{"formula": "BaSrTi2O6", "sg": "P4mm", "measured": "Ba0.5Sr0.5TiO3 (alloy, Pm-3m): optical gap 3.2 eV (film, spin-coated at 8000 rpm on Si(100), annealed 850 C, reflectance Tauc plot)", "xc": "GW (G0W0@PBE)", "theoretical band gap [eV]": 3.3}
{"formula": "zinc-blende AlP", "sg": "F-43m", "case": "-0.8% biaxial strain in the (001) plane", "measured": "unstrained AlP (zincblende, F-43m): band gap 2.45 eV (298 K, indirect)", "xc": "HSE06", "theoretical band gap [eV]": 2.3}
{"formula": "BaAl2ZrO6", "sg": "P21/m", "xc": "HSE06@PBE", "theoretical band gap [eV]": 4.1}
{"formula": "Ga4As3P", "sg": "Cm", "case": "-3% biaxial strain in the (001) plane", "measured": "Ga4As3P (alloy, F-43m): band gap 1.72 eV (film, photoluminescence)", "xc": "r2SCAN+D3(BJ)", "theoretical band gap [eV]": 1.2}
{"formula": "Zn2AsBr", "sg": "P2", "case": "+1.6% biaxial strain in the (001) plane, other dimensions held", "xc": "HSE06@PBE", "theoretical band gap [eV]": 1.2}
{"formula": "In2AlAs3", "sg": "Imm2", "xc": "PBEsol", "theoretical band gap [eV]": 0.3}
{"formula": "Sr2PtTeO6", "sg": "I4/m", "case": "on the lattice of Sr2NiTeO6", "xc": "HSE06", "theoretical band gap [eV]": 0.2}
{"formula": "GeSi2O6", "sg": "C222", "case": "on the lattice of SnSi2O6", "xc": "PBEsol", "theoretical band gap [eV]": 3.4}
{"formula": "HfTi3Si8", "sg": "Amm2", "case": "-3% biaxial strain in the (100) plane", "xc": "r2SCAN+rVV10", "theoretical band gap [eV]": 0.0}
{"formula": "InGaN2", "sg": "P-4m2", "case": "+2% uniaxial strain along [110]", "measured": "In0.5Ga0.5N (alloy, wurtzite, P63mc): band gap 1.75 eV (film, 295 K, optical absorption)", "xc": "PBE", "remark": "doubtful: the gap is so narrow that the bands may be crossed or inverted", "theoretical band gap [eV]": 0.1}
{"formula": "GeSi2", "sg": "P-3m1", "case": "+3.6% biaxial strain in the (0001) plane", "xc": "PBEsol", "theoretical band gap [eV]": 0.2}
{"formula": "PbB2GeO6", "sg": "R-3", "case": "-1% biaxial strain in the (0001) plane", "xc": "HSE06@PBE", "theoretical band gap [eV]": 5.1}
{"formula": "MgZn3O4", "sg": "Pmm2", "case": "+1.5% biaxial strain in the (001) plane", "measured": "MgZn3O4 (alloy, P63mc): band gap 3.83 eV (film, optical absorption)", "xc": "HSE06@PBE", "theoretical band gap [eV]": 2.9}
{"formula": "MnNiF4", "sg": "Cmmm", "xc": "PBEsol", "remark": "not the ground state; doubtful: the gap is so narrow that the bands may be crossed or inverted", "theoretical band gap [eV]": 0.0}
{"formula": "ScInN2", "sg": "P3m1", "case": "+1.5% biaxial strain in the (0001) plane, other dimensions held", "xc": "GW (G0W0@PBE)", "theoretical band gap [eV]": 2.0}
{"formula": "Mg3Zn3TeS2Se3", "sg": "P31m", "xc": "GLLB-SC", "theoretical band gap [eV]": 2.9}